BiSbO4 in P-4m2, no. 115, at 10 GPa
functional: GGA-PBEsol
V/N: 12.0 A^3/atom
lab value: BiSbO4 (C2/c) at ambient pressure: volume = 12.86 Å³/atom (293 K, diffraction)

Pt4C in Pm-3m, no. 221
functional: LDA
N(EF): 1.061 states/eV per atom

Sc2SrB2O7 in R32, no. 155
functional: LDA
E_f: -3.38 eV atom⁻¹

cuprite Cu2O, at 2 GPa
functional: r²SCAN
V/N: 12.7 A^3/atom
lab value: Cu2O (Pn-3m) at ambient pressure: volume = 12.96 Å³/atom (diffraction)